Compound, Symmetry, Case, lab value, Functional, Remark, Result
MoGe2, "Pnma, No. 62", "+3% uniaxial strain along [001], other dimensions held", -, PBE, -, DOS near E_F (about ±0.4 eV) 0.174 states/eV per atom; strain energy 13.45 meV atom⁻¹; uniaxial stress σ (positive in tension) 8.758 GPa
Ag3CuNi2Sn2, "P-4m2, No. 115", -, -, BLYP, doubtful: it relaxed to a cell whose proportions differ from the given one's by over 8%, volume per atom 17.5 Å³/atom
RuRh2CoAl4, "P4mm, No. 99", -, -, PBEsol, -, calculated VBM–CBM gap 0.00 eV
TaCoW2, F-43m, -, -, SevenNet-0 (machine-learned potential), not the ground state, volume per atom 15.3 Å³/atom
NiAs-type CuSn, -, -, "a = 4.198, c = 5.096 Å (NiAs type, 298 K)", PBE, -, crystallographic density D_x 7.825 g cm⁻³; average nearest-neighbour interatomic distance 2.638 angstrom; length of lattice vector a 4.192 angstrom; c-axis length 5.083 angstrom; mean distance between the copper site and the 8 closest atoms 2.686 angstrom
Li2VNbO6, R-3, -, -, CHGNet 0.3.0 (machine-learned potential), -, G_H 74.89 GPa; Young's modulus E in the Hill approximation 190.2 GPa; C11 237.8 GPa; C12 75.71 GPa; C13 98.19 GPa; C33 222.3 GPa
LuInTa2O8, "P2, No. 3", +3% biaxial strain in the (001) plane, -, r²SCAN, -, maximum first-shell O–neighbour separation r_max 2.190 angstrom; lattice strain perpendicular to the (001) planes -2.523 %
MoWS2Se2, P-6m2, -, -, r2SCAN+rVV10, -, CBM effective mass 0.62 mₑ
Cs4MgAs2Cl12, "R-3m, No. 166", -, -, LDA, -, CBM effective mass 0.53 mₑ
ZrSiC2, R3m, at 5 GPa, -, LAK, -, CBM effective mass 0.74 mₑ
CaScSi, P4/nmm, -, -, PBE, doubtful: it includes the strain energy of another functional's geometry, ΔE_f -0.50 eV per atom
Hf3NbO8, "P-4m2, No. 115", -, -, PBEsol, -, ΔE_f -3.30 eV per atom
ZrTiO4, "Cmmm, No. 65", "+1.5% uniaxial strain along [001], other dimensions held", "unstrained ZrTiO4 (alloy, Pbcn): band gap 3.65 eV (diffuse reflectance at room temperature)", LDA, -, "calculated direct gap E_g,dir 2.255 eV"
L10 FePd, P4/mmm, -, "ordered moment 3.01 μB (for Fe, extrapolated from room temperature to 0 K, by neutron diffraction)", WC, -, DOS near E_F (about ±0.2 eV) 0.637 states/eV per atom; ⟨v_F⟩ 4.839 10⁵ m/s; spin polarization near E_F -56.12 %; maximum atom-resolved spin moment 2.934 μB
Mg5S4Se, "R3m, No. 160", -, -, WC, -, "calculated direct gap E_g,dir 2.482 eV"
SnGeSi2O8, "Cmm2, No. 35", -3% biaxial strain in the (001) plane, -, rigid-ion Morse (force field), -, volume per atom 9.1 Å³/atom
Ge5SiN8, "I-4, No. 82", "+2% biaxial strain in the (001) plane, other dimensions held", -, HSE06@PBE, -, calculated VBM–CBM gap 3.25 eV
GeSi3O8, "Pmmm, No. 47", -1% uniaxial strain along [001], -, rigid-ion Morse (force field), -, strain energy 1.215 meV atom⁻¹; uniaxial stress σ (positive in tension) -4.580 GPa
AlB5N3P3, "Cm, No. 8", -0.8% biaxial strain in the (001) plane, -, PET-OMAD-S+D3(BJ) (machine-learned potential), -, volume per atom 11.5 Å³/atom
Rb2KCrO3, "P21/c, No. 14", -, -, PBE+U, -, volume per atom 20.6 Å³/atom
low cristobalite (SiO2), -, +1% uniaxial strain along [110], "unstrained SiO2 (cristobalite, P41212): density 2.26 g/cm³ (X-ray density, phase in fly ash sintered at 1200 C, X-ray diffraction); unstrained SiO2 (α cristobalite, P41212): a = 4.97, c = 6.92 Å", PBE, -, length of lattice vector a 5.099 angstrom; c-axis length 7.085 angstrom; crystallographic density D_x 2.167 g cm⁻³; average nearest-neighbour interatomic distance 1.635 angstrom; shortest Si nearest-neighbour distance 1.635 angstrom; maximum first-shell Si–neighbour separation r_max 1.636 angstrom
Pb3Si5, "Pmm2, No. 25", +2% biaxial strain in the (001) plane, -, PBEsol, doubtful, strain energy 3.784 meV atom⁻¹
BPO4, "C2, No. 5", -, -, PBEsol, -, ΔE_f -2.16 eV per atom
LuGaAl2O6, Cm, -, -, rSCAN, doubtful, directional harmonic mean hole mass ⟨1/m_h*⟩⁻¹ 3.315 mₑ
Mn2PtNi5, "Cmmm, No. 65", -, -, PBEsol, -, total magnetic moment per atom 1.15 μB/atom
W4Mo3, C2/m, -, -, LDA, doubtful: it includes the strain energy of another functional's geometry, ΔE_f 0.00 eV per atom
Sn3Si3C4Ge2, "Cm, No. 8", +2% biaxial strain in the (001) plane, -, PBEsol, -, maximum first-shell Ge–neighbour separation r_max 2.618 angstrom; lattice strain perpendicular to the (001) planes -1.487 %
FeCoO4, -, "nanosheet, +2% biaxial strain in its plane", -, PBEsol, -, total magnetic moment per atom 0.50 μB/atom
TiMoS2Se2, "Pm, No. 6", on the lattice of WMoS2Se2, -, r²SCAN, -, DOS near E_F (about ±0.2 eV) 0.543 states/eV per atom
TaWMo, "I4mm, No. 107", -, -, PBE, doubtful: it includes the strain energy of another functional's geometry, ΔE_f -0.13 eV per atom
SrGaAl2Si, "P-3m1, No. 164", "+2% uniaxial strain along [1-100], other dimensions held", -, PET-MAD-S 1.6 (machine-learned potential), -, strain energy 2.787 meV atom⁻¹; uniaxial stress σ (positive in tension) 1.881 GPa
InAlSb2, "P3m1, No. 156", -, -, HSE06@PBE, -, calculated VBM–CBM gap 1.12 eV